{"compound": "La8Po3O8Se", "space_group": "P4/mmm", "method": "DFT-r2SCAN", "formation energy [eV/atom]": -3.2}
{"compound": "Al₃Ga₂NiSc₃", "space_group": "#189", "method": "DFT-r2SCAN", "formation energy [eV/atom]": -0.7}
{"compound": "C₁₆H₁₈N₂Zn", "space_group": "#2", "method": "r2SCAN+rVV10", "formation energy [eV/atom]": 0.0}
{"compound": "MoAgRbBr₆", "space_group": "#15", "method": "r2SCAN+U+rVV10", "formation energy [eV/atom]": -0.9}
{"compound": "YbCaNBr", "space_group": "#160", "method": "DFT-r2SCAN", "formation energy [eV/atom]": -1.7}
{"compound": "VU₃Tl₃Se₈", "space_group": "#166", "method": "r2SCAN+rVV10", "formation energy [eV/atom]": -1.2}
{"compound": "D022 zirconium trialuminide", "space_group": "#139", "measured": "ZrAl3 (D023 tetragonal (tI16), I4/mmm): formation enthalpy = -206.4 kJ/mol (298 K, solution calorimetry in liquid Al)", "method": "DFT-r2SCAN", "formation energy [eV/atom]": -0.5}
{"compound": "C8H20Br4N2Pb", "space_group": "P21/c", "method": "r2SCAN+rVV10", "formation energy [eV/atom]": -0.4}
{"compound": "BaSi6N8", "space_group": "Imm2", "method": "DFT-r2SCAN", "formation energy [eV/atom]": -1.3}
{"compound": "Ni₃O₅B", "space_group": "#10", "method": "r2SCAN+U", "formation energy [eV/atom]": -1.6}
{"compound": "TaTi₃C", "space_group": "#12", "method": "DFT-r2SCAN", "formation energy [eV/atom]": -0.4}
{"compound": "zinc metaarsenite (ZnAs₂O₄)", "space_group": "#135", "method": "DFT-r2SCAN", "formation energy [eV/atom]": -1.4}